First-principles data

We ran PBE+D3(BJ) on AuGaTe2 (P-6m2, No. 187) and found that its formation energy per atom is 0.10 eV atom⁻¹.
When In6N2As3Sb (P3m1, No. 156) is calculated with PBEsol+D3, the formation energy per atom is 0.03 eV atom⁻¹.
When Pb2TiSnO6 (Pmm2, No. 25) is calculated with DFT (LDA), the formation energy per atom is -2.16 eV atom⁻¹.
When Sc3AlN4 (P4/mmm, No. 123) is calculated with DFT-r2SCAN, the formation energy per atom is -1.91 eV atom⁻¹.
We ran PET-OMat-S (machine-learned potential) on NiAs (nickel arsenide) (P63/mmc, No. 194) (hexagonal wurtzite as starting point) and found that its formation energy per atom is -0.04 eV atom⁻¹. Experiment gives NiAs (hexagonal, P63/mmc) a formation enthalpy of -72 kJ/mol (298 K).
When normal spinel magnesium orthostannate is calculated with MACE-MPA-0 (machine-learned potential), the formation energy per atom is -2.38 eV atom⁻¹.
When NaPSe2 (C2/m, No. 12) is calculated with rSCAN (remark: doubtful: it includes the strain energy of another functional's geometry), the formation energy per atom is -0.57 eV atom⁻¹.
When perovskite sodium zinc fluoride is calculated with DFT-r2SCAN, the formation energy per atom is -2.79 eV atom⁻¹. In experiments on it, the formation enthalpy is -1344 kJ/mol (powder, 298 K, solution calorimetry in nitric acid).
When CdZnSe2 (P3m1, No. 156) is calculated with DFT (LDA) (remark: doubtful: it includes the strain energy of another functional's geometry), the formation energy per atom is -0.52 eV atom⁻¹.
We ran DFT-r2SCAN on Ca2PbO4 (calcium plumbate) (Pbam, No. 55) and found that its formation energy per atom is -2.40 eV atom⁻¹.
When SnSi4C5 (I-4m2, No. 119) is calculated with DFT-PBEsol, the formation energy per atom is 0.00 eV atom⁻¹.
When BiInSb2Te6 (R3m, No. 160) is calculated with DFT (LDA), the formation energy per atom is -0.18 eV atom⁻¹.